First-principles data

crystal, space group, system, method, remark, result, observed
AlNbO4, C2/c, "(010) surface, 10.1 Å film", LDA, -, electron affinity 4.4 eV, -
Cu-In compound Cu11In9, "P2/m, No. 10", "Cd_In center (site 1 of 5), 1 in 18", r²SCAN, -, lattice constant a 7.339 Å; lattice constant b 4.340 Å; lattice constant c 10.41 Å; mean distance from the doped site to its 12 nearest neighbours 2.903 Å; change in volume per atom -0.289 %, -
Al2SiO5, Pnnm, "Cu substituting for Si, 1 in 4", GGA-PBEsol, -, substitution energy 9.9 eV, -
Sn4SbP2, R-3m, -, HISS, -, computed band gap 0.0 eV, -
sodium iron oxide Na4FeO3, "Cc, No. 9", "neutral v_O center (site 1 of 3), 32-atom cell, from the pure elements", optPBE-vdW, doubtful: it includes the strain energy of another functional's geometry, defect formation energy 4.9 eV, -
ScPd5Te, P4/mmm, "Br substituting for Te, 1 in 4", MS-PBEl, -, density of states within about 0.4 eV of the Fermi level 0.395 states/eV per atom, -
beryllium zinc tin arsenide BeZnSn2As4, "I-4, No. 82", "(100) face, 8.6 Å film", r²SCAN, -, electron affinity 4.1 eV, -
rhombohedral perovskite LaCuO3, -, "Hf_La center, 1 in 8", r2SCAN+SOC, doubtful: it includes the strain energy of another functional's geometry, substitution energy 0.3 eV, -
post-perovskite MgGeO3, -, "Zn_Ge center, 1 in 6", r²SCAN, -, net spin moment of the cell 2 μB; largest spin moment on one atom 0.316 μB, -
barium zirconium oxide BaZrO3, "I4/mcm, No. 140", "Sr_Ba center, 1 in 8", HSE06, -, computed widest gap near the Fermi level 4.816 eV; computed gap between filled and empty levels 4.816 eV, "undoped BaZrO3 (perovskite, Pm-3m): band gap = 5.0 eV (powder, optical spectroscopy)"
Cu-Sn compound Cu2Sn, "P4/nmm, No. 129", -, GGA-PBEsol, doubtful, density of states within about 0.4 eV of the Fermi level 0.315 states/eV per atom, -
Pt-Pd-Cu compound Pt2PdCu3, "P4/mmm, No. 123", -, MACE-MPA-0 (machine-learned potential), -, energy of formation -0.1 eV/atom, -